Bi3Ni18AsS16 (I4/mmm): calculated and measured properties

Density
- calculated, r²SCAN: 6.73 g/cm³
- measured: 6.35 g/cm³ (arsenohauchecornite, tetragonal, directly measured, natural mineral)
- measured: 6.52 g/cm³ (arsenohauchecornite, tetragonal, calculated from X-ray cell)

Volume
- calculated, r²SCAN: 14.75 Å³/atom
- measured: 15.00 Å³/atom (diffraction)